With vdW-DF-cx, we obtain for the tungsten vanadium molybdenum selenide WV2MoSe8 (Cm, No. 8) a DOS within ~0.4 eV of E_F of 0.415 states/eV per atom.
Calculations on the tantalum tungsten tin sulfide TaWSn2S8 (P3m1, No. 156) with DFT-PBEsol yield a DOS within ~0.4 eV of E_F of 0.245 states/eV per atom.
Calculations on the Pu-Co compound PuCo3 (R-3m, No. 166) (+1.5% biaxial strain in the (0001) plane, other dimensions held) with DFT-r2SCAN yield a DOS within ~0.4 eV of E_F of 1.676 states/eV per atom, a spin polarisation near the Fermi level of -5.11 % and a largest single-site spin moment (m_max) of 4.428 μ_B.
With DFT-PBEsol, we obtain for the Mn-Fe-Pt compound MnFe5Pt6 (Cmmm, No. 65) (remark: not the ground state) a DOS within ~0.4 eV of E_F of 0.856 states/eV per atom, a spin polarisation near the Fermi level of -14.06 %, an isotropic shear modulus μ (Hill approximation) of 102.9 GPa, a Hill Young's modulus E_H of 267.0 GPa, a largest single-site spin moment (m_max) of 3.450 μ_B and a Poisson's ratio (Voigt–Reuss–Hill average) of 0.298.
With DFT-r2SCAN, we obtain for the W-Pt-Al-Cu compound W2Pt2AlCu (P2_1/m, No. 11) (-2% biaxial strain in the (001) plane) a DOS within ~0.4 eV of E_F of 0.458 states/eV per atom, a strain-induced change in total energy of 13.82 meV/atom and an average in-plane normal stress (+ tensile, − compressive) of -8.111 GPa.
Calculations on the palladium cobalt rhodium oxide PdCo2RhO6 (R3, No. 146) (R3 order with 75% unlike pairs) with DFT-r2SCAN (remark: doubtful: the run may have ended in a false, metastable or unconverged electronic or spin state) yield a DOS within ~0.4 eV of E_F of 0.498 states/eV per atom, a spin polarisation near the Fermi level of 30.66 % and a largest single-site spin moment (m_max) of 1.652 μ_B.
With DFT-PBEsol, we obtain for ZrTi2Pd5 (P4/mmm) a DOS within ~0.4 eV of E_F of 0.708 states/eV per atom and an energy relative to the Imm2 ordering of -7.561 meV/atom.
With LAK, we obtain for the tungsten tin oxide WSn2O6 (P4_2/mnm, No. 136) a DOS within ~0.4 eV of E_F of 0.207 states/eV per atom.
With rSCAN, we obtain for the cobalt iridium aluminum germanide Co3Ir3Al5Ge (Cmm2, No. 35) a DOS within ~0.4 eV of E_F of 0.226 states/eV per atom, a spin polarisation near the Fermi level of 42.46 % and a largest single-site spin moment (m_max) of 0.877 μ_B.
Calculations on the Ta-Nb-Ni-Al compound TaNb2Ni2Al7 (Cm, No. 8) (at 4 GPa) with DFT-r2SCAN yield a DOS within ~0.4 eV of E_F of 0.555 states/eV per atom.
Calculations on the lead cobalt sulfide PbCoS2 (P4/nmm, No. 129) (spins ferromagnetic) with DFT-PBEsol yield a DOS within ~0.4 eV of E_F of 0.594 states/eV per atom and a spin polarisation near the Fermi level of -3.21 %.
Calculations on the Ag-In-Sn compound Ag9InSn2 (P-6m2, No. 187) with WC yield a DOS within ~0.4 eV of E_F of 0.315 states/eV per atom.
Calculations on HfSe6Te2Zr3 (P3m1, No. 156) with N12-SX yield a DOS within ~0.4 eV of E_F of 0.124 states/eV per atom.
Calculations on the niobium cobalt germanide Nb3Co4Ge4 (Immm, No. 71) with DFT-HSE06 yield a DOS within ~0.4 eV of E_F of 0.368 states/eV per atom.
With DFT-HSE06, we obtain for Ta2NbW5 (Cmmm) a DOS within ~0.4 eV of E_F of 0.473 states/eV per atom.
Calculations on Sc9Al3N2 (P-3m1) (+3% biaxial strain in the (0001) plane, other dimensions held) with DFT-r2SCAN yield a DOS within ~0.4 eV of E_F of 0.808 states/eV per atom, a strain-induced change in total energy of 22.85 meV/atom and an average in-plane normal stress (+ tensile, − compressive) of 6.204 GPa.
Calculations on Ca4V3O10 (I4/mmm) (on the lattice of Sr4V3O10) with DFT-r2SCAN yield a DOS within ~0.4 eV of E_F of 0.316 states/eV per atom, a spin polarisation near the Fermi level of 93.43 % and a largest single-site spin moment (m_max) of 1.042 μ_B.
With MS-PBEl, we obtain for Ni2Mo3O8 (P63mc) (remark: doubtful: a label or description may not fit the structure that was computed) a DOS within ~0.4 eV of E_F of 0.267 states/eV per atom, a spin polarisation near the Fermi level of -59.59 % and a largest single-site spin moment (m_max) of 1.643 μ_B. Experimentally, it has an ordered moment of 1.47 μB (hexagonal, polar honeycomb M2Mo3O8 type, single crystal, for Ni, 2 K, single-crystal neutron diffraction).
Calculations on Co2Ge (Pnma) (no spin) with DFT-PBEsol yield a DOS within ~0.4 eV of E_F of 1.140 states/eV per atom and a relative energy (reference: run with ferromagnetic initial moments) of 6.04 meV per Co atom.
Calculations on the Pd-In compound Pd3In7 (Im-3m, No. 229) (+2.4% uniaxial strain along [001], other dimensions held) with DFT-PBEsol (remark: doubtful) yield a DOS within ~0.4 eV of E_F of 0.295 states/eV per atom.
Calculations on the Ti-Ir-Cu compound Ti5Ir6Cu (Immm, No. 71) with vdW-DF yield a DOS within ~0.4 eV of E_F of 0.740 states/eV per atom.
With GAM, we obtain for W2Fe3As (P63/mmc) a DOS within ~0.4 eV of E_F of 0.779 states/eV per atom, a spin polarisation near the Fermi level of -26.32 % and a largest single-site spin moment (m_max) of 2.333 μ_B.
Calculations on MnCoFe6Pt2Ni6 (Cm) with DFT-r2SCAN yield a DOS within ~0.4 eV of E_F of 0.788 states/eV per atom, a spin polarisation near the Fermi level of -63.51 % and a largest single-site spin moment (m_max) of 3.701 μ_B.
Calculations on B5CSi4Ti10 (Pm, No. 6) (+1% uniaxial strain along [100]) with SCAN+rVV10 yield a DOS within ~0.4 eV of E_F of 0.435 states/eV per atom.